Computed values

At the HSE06@PBE level, wurtzite BeSe in P63mc shows a calculated minimum direct band gap of 4.934 eV. As measured, BeSe (zincblende, F-43m) has a smallest direct gap of 5.5 eV (direct gap at zone centre).
At the DFT-HSE06 level, orthorhombic TiSiO$_{4}$ in Imm2, #44 (under 7.5 GPa pressure) shows a calculated minimum direct band gap of 5.683 eV.
At the r2SCAN+rVV10 level, hexagonal B$_{6}$N$_{5}$Sb in P$\bar{6}$2m, #189 shows a calculated minimum direct band gap of 0.347 eV.
At the DFT-PBE level, HfTiO4 in Pmmn (at 10 GPa) shows a calculated minimum direct band gap of 2.278 eV.
According to HSE06@PBE, halite (NaCl) has a calculated minimum direct band gap of 6.512 eV. As measured, it has a band gap of 8.75 eV (at an uncertain temperature).
According to PBE+U, cubic ordered SnZr$_{0.5}$Ti$_{0.5}$O$_{3}$ in Fm$\bar{3}$m, #225 has a calculated minimum direct band gap of 1.810 eV.
According to HSE06@PBE, monoclinic AsB$_{3}$O$_{6}$ in C2, #5 (uniaxial strain ε = +1% along [001]) has a calculated minimum direct band gap of 6.440 eV.
At the GW (G0W0 from PBE) level, monoclinic ordered Ge$_{0.5}$Si$_{0.5}$O$_{2}$ in P2$_{1}$, #4 shows a calculated minimum direct band gap of 7.299 eV.
According to DFT-PBEsol, tetragonal PbSrTi$_{2}$O$_{6}$ in P4mm, #99 (uniaxial strain ε = -1.5% along [110]) has a calculated minimum direct band gap of 2.379 eV.
According to WC, monoclinic KNbO$_{3}$ in C2/m, #12 has a calculated minimum direct band gap of 3.623 eV.
At the DFT-PBEsol level, Na4MgTe2Cl2 in I4/mmm (-0.75% uniaxial strain along [110]) shows a calculated minimum direct band gap of 1.303 eV.
According to HSE06@PBE, hexagonal ZnSe in P6$_{3}$mc, #186 has a calculated minimum direct band gap of 2.130 eV. Measurements on ZnSe (F-43m) find a band gap of 2.7 eV (bulk).
At the TASK level, orthorhombic ZnSiN$_{2}$ shows a calculated minimum direct band gap of 4.883 eV.
According to HSE06@PBE, In3AlAs4 in Cm (-1.5% biaxial strain in the (001) plane) has a calculated minimum direct band gap of 0.900 eV.
According to GW (G0W0 from PBE), cubic perovskite CaSnO$_{3}$ in Pm$\bar{3}$m, #221 (under 10 GPa pressure) has a calculated minimum direct band gap of 5.326 eV.
According to PBE+D3(BJ), monoclinic SnCdO$_{2}$ in P2$_{1}$/m, #11 (using the SnZnO$_{2}$ cell parameters) (remark: doubtful) has a calculated minimum direct band gap of 1.013 eV.
At the HSEsol level, a free-standing 2D crystal of SnS$_{2}$ shows a calculated minimum direct band gap of 2.666 eV.
At the DFT-HSE06 level, rhombohedral ScAlO$_{3}$ in R$\bar{3}$, #148 shows a calculated minimum direct band gap of 6.626 eV.
At the GW (G0W0 from PBE) level, CuPt-ordered InGaP2 in R3m (at 1.5 GPa) shows a calculated minimum direct band gap of 1.576 eV. Experimentally, InGaP2 (R3m) at ambient pressure has a band gap of 1.8 eV (spontaneously ordered sample, approximate value).
According to PBE0@PBE, zinc-blende Si$_{0.5}$Ge$_{0.5}$ in F$\bar{4}$3m, #216 (+1.5% biaxial strain parallel to (001)) has a calculated minimum direct band gap of 2.818 eV.
At the HSE06@PBE level, orthorhombic ordered In$_{0.5}$Al$_{0.5}$P$_{0.5}$As$_{0.5}$ in Pmm2, #25 (-1.5% biaxial strain parallel to (001)) shows a calculated minimum direct band gap of 1.854 eV.
At the HSEsol level, tetragonal Ca$_{2}$ScNbO$_{6}$ in P4/mmm, #123 (under 1.5 GPa pressure) shows a calculated minimum direct band gap of 2.689 eV.
According to PBE0@PBE, orthorhombic ordered AlP$_{0.5}$As$_{0.25}$Sb$_{0.25}$ in Pmm2, #25 (+3% axial strain along [001] at fixed cross-section) has a calculated minimum direct band gap of 2.001 eV.
According to DFT-PBE, rhombohedral Y$_{3}$In$_{2}$N$_{5}$ in R$\bar{3}$m, #166 has a calculated minimum direct band gap of 1.715 eV.
According to HSE06@PBE, In2O3 in Pbcn has a calculated minimum direct band gap of 2.217 eV. Experiment gives In2O3 (cubic bixbyite, Ia-3) a band gap of 2.7 eV (single crystal, photoemission).
At the GW (G0W0 from PBE) level, BeSc2P2S in P-6m2 shows a calculated minimum direct band gap of 1.976 eV.
According to GW (G0W0 from PBE), rutile GeO2 in P42/mnm (+1% biaxial strain in the (001) plane, other dimensions held) has a calculated minimum direct band gap of 3.354 eV. Measurements on unstrained GeO2 (rutile, P42/mnm) find a band gap of 4.68 eV (10 K, optical absorption).
According to DFT-HSE06, monoclinic HfSSe in P2$_{1}$/m, #11 (+1.6% axial strain along [001] at fixed cross-section) has a calculated minimum direct band gap of 1.498 eV.
At the DFT-r2SCAN level, rhombohedral InGaO$_{3}$ in R32, #155 shows a calculated minimum direct band gap of 2.534 eV. In experiments on InGaO3 (β-Ga2O3 type, C2/m), the band gap is 3.3 eV (approximate).
At the GW (G0W0 from PBE) level, GaN in P63/mmc shows a calculated minimum direct band gap of 2.110 eV. Experiment gives GaN (P63mc) a band gap of 3.44 eV (direct).
At the HSEsol level, hexagonal ordered Ge$_{0.75}$Si$_{0.25}$ in P$\bar{6}$m2, #187 (uniaxial strain ε = +1.5% along [0001]) shows a calculated minimum direct band gap of 1.029 eV.
At the DFT-HSE06 level, tetragonal ordered Ba$_{0.5}$Ca$_{0.5}$Hf$_{0.5}$Ti$_{0.5}$O$_{3}$ in I$\bar{4}$, #82 shows a calculated minimum direct band gap of 4.428 eV.